Simulation summary

Formula, Symmetry, System, expt., Method, Remark, Result
rutile SnO2, -, +2% biaxial strain in the (100) plane, unstrained SnO2 (P42/mnm): volume = 11.92 Å³/atom (diffraction), SevenNet-l3i5 (machine-learned potential), -, volume 13 Å3/atom
CrMo2Co6Zn3, Cmmm, on the lattice of CrMo2Ir6Zn3, -, DFT (r2SCAN), without LO-TO splitting, highest phonon wavenumber at q = 0 (without LO–TO splitting) 232 1/cm
Mo2N, P6_3/mmc, -, -, DFT (r2SCAN), -, "near-Fermi-level density of states (DOS, window half-width ≈ 0.2 eV) 0.760 states/eV per atom; free-carrier plasma energy averaged over all directions 5.335 eV; unscreened plasma energy in the basal plane 5.174 eV; intraband plasma frequency ωp (E ∥ c) 5.644 eV; mean ρ0 × λ over crystal directions 7.305 10⁻¹⁶ Ω m²; ab-plane ρ × λ 7.886 10⁻¹⁶ Ω m²"
Cd3In3P3Se2S, Cm, at 1.5 GPa, -, SevenNet-l3i5 (machine-learned potential), without LO-TO splitting, highest phonon wavenumber at q = 0 (without LO–TO splitting) 324 1/cm
K2TlIn3Br6, C2, -, -, revTPSS, doubtful: it includes the strain energy of another functional's geometry, formation energy -1.1 eV per atom
MnHgCl2, C2/m, -, -, SevenNet-0 (machine-learned potential), doubtful: it relaxed to a cell whose proportions differ from the given one's by over 8%, formation energy -0.9 eV per atom
SnTi2S5Se, Cm, -, -, SCAN, doubtful: it includes the strain energy of another functional's geometry, formation energy -1.1 eV per atom
ZrIr2Li, P4/mmm, -, -, DFT (PBEsol), -, elastic stiffness constant C33 232.8 GPa; elastic stiffness constant C44 88.63 GPa; free-carrier plasma energy averaged over all directions 5.412 eV; unscreened plasma energy in the basal plane 5.919 eV; intraband plasma frequency ωp (E ∥ c) 4.221 eV; mean ρ0 × λ over crystal directions 10.16 10⁻¹⁶ Ω m²
La2GaGe, Fm-3m, -, -, SevenNet-l3i5 (machine-learned potential), -, lowest optical-branch frequency at the BZ center (negative for an imaginary mode) 88.61 1/cm
Cs6OTe2, P-3m1, -, -, AM05, doubtful, hole effective mass (harmonic mean over directions) 1.341 m₀
InAl3SbAs3, Pm, -, -, MACE-MPA-0 (machine-learned potential), -, Hill shear modulus 28.95 GPa; VRH-averaged elastic modulus E 75.29 GPa; Poisson's ratio (Hill) 0.300; Vickers hardness HV from an empirical formula 4.371 GPa; polycrystalline longitudinal sound velocity 4.872 km s⁻¹; vt (polycrystal) 2.602 km s⁻¹
SbOBr, P4/nmm, -, -, DFT (PBEsol), without LO-TO splitting, highest phonon wavenumber at q = 0 (without LO–TO splitting) 472 1/cm